Compound  Space group  System  experimental value  Method  Remark  Result
Bi2Te2S  -  sheet, 2L, parallel, top-layer Te over bottom-layer S  -  r2SCAN+D3(BJ)  -  electron affinity 4.50 eV
PdAgCo2  P-6m2  2/2 superlattice  -  PET-OMat-S (machine-learned potential)  -  volume 14.0 Å³/atom
ordered Cd0.25Mg0.75Se  Cm  -  -  WC  -  formation energy -1.10 eV/atom
VNbTa4N6  P-6  2/2 superlattice  -  GGA-PBEsol  -  formation energy -1.34 eV/atom
MoGeSi  Cmmm  -  -  r²SCAN  -  formation energy -0.25 eV/atom
wurtzite GaSb  -  -  GaSb (F-43m): formation enthalpy -41.8 kJ/mol, or -0.217 eV/atom (298 K)  GGA-PBEsol  -  formation energy -0.12 eV/atom
SbAsFeGaO6  R3  1/1 superlattice  -  GGA-PBE  not the ground state  largest spin moment on one atom 3.607 μB
NiPtCo  P3m1  -  -  GGA-PBEsol  -  volume 12.3 Å³/atom
ordered Mg0.5Zn0.5O  P-4m2  -  -  PBE+D3  doubtful: it includes the strain energy of another functional's geometry  formation energy -1.99 eV/atom
ordered GaAs0.25P0.25Sb0.5  P-4m2  2/2 superlattice  -  PBE+D3(BJ)  -  formation energy -0.18 eV/atom
ordered Al0.25In0.25Ga0.5Sb0.25As0.75  R3m  1/1 superlattice  -  SevenNet-0+D3(BJ) (machine-learned potential)  -  elastic constant C44 14.55 GPa; highest zone-centre vibration of the computed cell 295.3 cm⁻¹; Poisson's ratio (Hill average) 0.348; Vickers hardness (empirical estimate) 2.779 GPa; longitudinal speed of sound in a polycrystal 3.922 km/s; transverse speed of sound in a polycrystal 1.895 km/s
TiO2 (anatase)  -  -  a = 3.784, c = 9.515 Å (anatase), density 3.9 g/cm³ (anatase)  GGA-PBE  -  lattice constant a 3.803 Å; lattice constant c 9.712 Å; density 3.777 g/cm³; mean distance to the nearest neighbour 1.948 Å; mean distance from Ti to its 6 nearest neighbours 1.967 Å
KGeSb  P63mc  -  -  DFT-LDA  -  elastic constant C44 17.59 GPa; highest zone-centre vibration of the computed cell 220.7 cm⁻¹; Poisson's ratio (Hill average) 0.249; longitudinal speed of sound in a polycrystal 3.595 km/s; transverse speed of sound in a polycrystal 2.079 km/s; elastic Debye temperature 220.4 K
BiSbSe3  -  sheet, two layers, parallel, Se over Se  -  HSE  doubtful  ionization potential 5.84 eV
CoPt  P4/nmm  2 + 2 superlattice  CoPt (P4/mmm): volume 13.34 Å³/atom (diffraction)  PET-OMat-S (machine-learned potential)  -  volume 13.4 Å³/atom
ordered GaTe0.5Se0.5  -  sheet, bilayer, one layer rotated by 180°, Te directly above Ga  -  DFT-LDA  -  calculated smallest direct gap 0.903 eV
Bi2SeTe2  -  sheet, two monolayers stacked with a 180° twist, tellurium above tellurium  -  vdW-DF-cx  -  calculated band gap 0.77 eV
TaScO4  Cmmm  -  -  GGA-PBE  -  volume 12.2 Å³/atom
ordered TlAlS0.5Se1.5  P3m1  -  -  GGA-PBEsol  doubtful: it includes the strain energy of another functional's geometry  formation energy -0.41 eV/atom
Sc2O3  P-3m1  -  Sc2O3 (Ia-3): volume 11.80 Å³/atom (diffraction)  rigid-ion Morse (force field)  -  volume 11.7 Å³/atom
LaGdGe2Sn2  Pmm2  2/2 superlattice  -  MACE-MPA-0 (machine-learned potential)  -  volume 26.6 Å³/atom
GaInO3  R3c  -  GaInO3 (P63/mmc): volume 11.42 Å³/atom (diffraction)  SevenNet-l3i5 (machine-learned potential)  -  volume 11.5 Å³/atom
ordered Cd0.75Zn0.25S0.5Te0.25Se0.25  Pm  2/2 superlattice  -  WC  -  formation energy -0.53 eV/atom
IrPd  Pmmm  3 + 3 superlattice  -  GGA-PBEsol  -  density of states within about 0.4 eV of the Fermi level 1.201 states/eV per atom; shear modulus (Hill average) 131.4 GPa; Young's modulus (Hill average) 341.7 GPa; Drude plasma energy (mean over directions) 6.098 eV; resistivity times mean free path, ρλ (mean over directions) 5.887 10⁻¹⁶ Ω m²; Poisson's ratio (Hill average) 0.300
fluorite-type SrCl2  Fm-3m  -  bulk modulus 36.81 GPa (fluorite, 298 K, adiabatic, from single-crystal constants, Brillouin scattering elastic constants)  GGA-PBE  -  bulk modulus 35 GPa
AuPd2  P-3m1  -  -  EAM (force field)  -  volume 15.5 Å³/atom
VTaC  P3m1  -  -  revPBE  -  formation energy -0.56 eV/atom
ordered Hf0.25Zr0.25Ti0.5Si  P-1  2/2 superlattice  -  PET-OMat-S (machine-learned potential)  -  volume 16.3 Å³/atom
SnSSe  -  sheet  -  HSEsol  -  calculated smallest direct gap 2.101 eV
Ga2AgLiO4  P3m1  1/1 superlattice  -  SevenNet-0 (machine-learned potential)  -  formation energy -1.42 eV/atom
Ni3CuFeY  P-6m2  -  -  r²SCAN  -  calculated band gap 0.00 eV
Ni2Fe  P-6m2  -  -  EAM (force field)  -  elastic constant C44 41.18 GPa; highest zone-centre vibration of the computed cell 294.0 cm⁻¹; Poisson's ratio (Hill average) 0.330; longitudinal speed of sound in a polycrystal 5.008 km/s; transverse speed of sound in a polycrystal 2.521 km/s; elastic Debye temperature 376.2 K